Computed values

Within r2SCAN+U, Cu1 Ga2 Mn1 O5 [C2/m] is found to have a calculated density of 5.83 g/cm^3 and a signed distance to the hull of all other phases (positive above) of 86 meV per atom.

Within DFT (r2SCAN), Ac3Bi2Sb [I4/mmm] is found to have a calculated density of 8.34 g/cm^3, a signed distance to the hull of all other phases (positive above) of 2 meV per atom, a cohesion energy of 4.32 eV atom⁻¹ and a Fermi-level density of states of 0.019 per eV per atom.

Ti2O2F [C2/c] was studied in DFT (r2SCAN), where its largest local moment equals 0.75 Bohr magnetons, its magnetization equals 0.00 T, its absolute value of the spin polarization at E_F equals 0.0 % and its FM stabilisation energy against the most favourable competing order equals -43.1 meV per magnetic atom.

Within PBE+U, Co1 Cs1 O2 [P2₁2₁2₁] is found to have a formation energy from the elements of -1.4 eV atom⁻¹.

Within optB86b-vdW, Bi3 Br2 Li1 O4 [Amm2] is found to have a formation energy from the elements of -1.4 eV atom⁻¹.

Within r2SCAN+U, triphylite (LiFePO₄) is found to have a calculated density of 3.60 g/cm^3 and a signed distance to the hull of all other phases (positive above) of -15 meV per atom. When it is measured, the density is 3.58 g/cm³ (triphylite, specific gravity).

Br3 Li4 S2 Sb1 [P2₁/m] was studied in DD-r2SCANH with spin-orbit coupling, where its smallest vertical gap relative to the band gap E_g, both from DD-r2SCANH equals 0.17 eV.

Mo1 O12 P2 Zr2 [Pbcn] was studied in r2SCAN+U, where its formation energy from the elements equals -2.9 eV atom⁻¹.

Ba1 Li1 Sb1 [P6̄m2] was studied in DFT-PBE, where its calculated density equals 4.57 g/cm^3, its signed distance to the hull of all other phases (positive above) equals 46 meV per atom and its cohesion energy equals 2.98 eV atom⁻¹.

Nd2SnS5 [Pbam] was studied in DFT (r2SCAN), where its volume per atom equals 22 Å³/atom. Experiment gives it a volume of 21.40 Å³/atom (293 K, diffraction).

Os2 Si2 Ta1 Zr1 [Pmn2₁] was studied in DFT-PBE, where its calculated density equals 12.55 g/cm^3, its signed distance to the hull of all other phases (positive above) equals 19 meV per atom, its cohesion energy equals 7.40 eV atom⁻¹ and its Fermi-level density of states equals 0.48 per eV per atom.

Be3 Fe1 Mn2 [P3̄m1] was studied in DFT (r2SCAN), where its volume per atom equals 10 Å³/atom.

Cl4 Mo1 O1 [I4] was studied in r2SCAN+rVV10, where its volume per atom equals 23 Å³/atom.

O7 Pb2 Rb4 Ti3 [P1̄] was studied in r2SCAN+rVV10, where its calculated density equals 4.74 g/cm^3, its signed distance to the hull of all other phases (positive above) equals 35 meV per atom and its cohesion energy equals 5.12 eV atom⁻¹.

Within DFT (r2SCAN), Li6 Mn2 O5 [Immm] is found to have a calculated density of 3.13 g/cm^3, a signed distance to the hull of all other phases (positive above) of 31 meV per atom and a cohesion energy of 4.26 eV atom⁻¹.

Within r2SCAN+rVV10, hexagonal Y₂O₂S [P3̄m1] is found to have a calculated density of 4.93 g/cm^3, a signed distance to the hull of all other phases (positive above) of -111 meV per atom and a cohesion energy of 7.06 eV atom⁻¹. When it is measured, the density is 4.86 g/cm³.

Within r2SCAN+rVV10, Ra2PbSn2S5 [P-1] is found to have a formation energy from the elements of -1.3 eV atom⁻¹.

Within DFT (r2SCAN), Pb2AlO2(AsO4) [Pmn21] is found to have a total magnetic moment per atom of 0.0 Bohr magnetons per atom.

Within DFT (r2SCAN), Ge1 Ni1 Te1 [P2₁/c] (without spin polarization) is found to have a volume per atom of 19 Å³/atom.

Within r2SCAN+rVV10, YRhSn [P-62m] is found to have a B_0 of 120 GPa.

MgF₂·4H₂O [P2₁/c] was studied in r2SCAN+D3, where its formation energy from the elements equals -1.6 eV atom⁻¹.

O10 Pb2 S6 [P1] was studied in DFT-PBE, where its total magnetic moment per atom equals 0.0 Bohr magnetons per atom.

Ag1 Al1 La2 [Fm3̄m] was studied in DFT (r2SCAN), where its formation energy from the elements equals -0.3 eV atom⁻¹.

Within DFT (r2SCAN), CsCl-type LuAu is found to have a volume per atom of 22 Å³/atom. Experiment gives LuAu (Pm-3m) a volume of 21.35 Å³/atom (diffraction).

Within DFT (r2SCAN), Gd1 Ge2 Sc2 [I4/mmm] is found to have a computed energy band gap of 0.0 eV.

Within hybrid DFT (HSE06), Na6 Nb1 Se8 Ta1 [F4̄3m] is found to have a computed energy band gap of 3.4 eV.

LiCrTe2 [P-3m1] was studied in DFT-PBE, where its computed energy band gap equals 0.4 eV.

Fe1 Ge1 Mn4 [I4₁/amd] (double counting: fixed, kelvin: 600) was studied in PBEsol+DMFT at 600 K with a fixed double counting, paramagnetic, where its E_g (DMFT, paramagnetic) equals 0.0 eV, its maximum persistent local magnetic moment along one axis in the paramagnetic state (DMFT) equals 2.9 Bohr magnetons and its max. local √⟨m_z²⟩ (DMFT) equals 3.23 Bohr magnetons.

Within DFT (r2SCAN), In1 Ti3 [Pm3̄m] is found to have a volume per atom of 19 Å³/atom.

Within hybrid DFT (HSE06), K4 O5 Te1 [I4] is found to have a computed energy band gap of 3.6 eV.

Cs3TaS4 [Pnma] was studied in r2SCANh, where its computed E_g^dir equals 3.94 eV, its calculated density equals 4.00 g/cm^3 and its signed distance to the hull of all other phases (positive above) equals -227 meV per atom.

demicheleite-(Br) (BiSBr) [Pnma] was studied in hybrid DFT (HSE06), where its computed energy band gap equals 2.7 eV. In experiments on it, the band gap is 1.88 eV (SbSI type).